First-principles data

Ta2Tl2CS2 (space group R-3m) by vdW-DF3-opt2 → ρ_calc 10.19 g cm⁻³, E_compound − E_competing phases 16 meV/atom, electronic density of states at the Fermi level N(E_F) 0.38 per eV per atom
GaTeCl (space group Pnnm) by HSE06+D3 → V/N 27.7 Å^3/atom [lab value: volume 28.80 Å³/atom (diffraction)]
NaMn2Te3 (space group C2/m) by r²SCAN → V/N 31.8 Å^3/atom
Mn2TiO6 (space group C2/m) by r²SCAN → formation energy -2.42 eV atom⁻¹
cubic ZnIn2S4 (space group Fd-3m) by G0W0 with spin-orbit coupling → calculated electronic band gap 2.59 eV [lab value: band gap 2.4 eV (spinel, 80 K, photoluminescence and resonant Raman)]
SrMg2N2 (space group Pnma) by HSE06 → magnetic moment 0.00 μ_B/atom
K2TlAsTe3 (space group P213), temperature: 300 by r2SCAN+rVV10 → r2SCAN BTE lattice thermal conductivity along c at 300 K 0.31 W/(m K)
RbSrBiO3 (space group P213) by DD-r2SCANH with spin-orbit coupling → calculated electronic band gap 6.18 eV
RbCu2TaTe4 (space group Ama2) by r2SCAN+rVV10 → V/N 30.9 Å^3/atom
Sr3SnS4 (space group R3m) by r2SCAN+rVV10 → magnetic moment 0.00 μ_B/atom
RaN4 (space group Pnma) by r²SCAN → V/N 17.4 Å^3/atom
tetragonal LaC2 (space group I4/mmm) by rev-vdW-DF2 → formation energy -0.24 eV atom⁻¹ [lab value: formation enthalpy -17 kcal/mol (298 K)]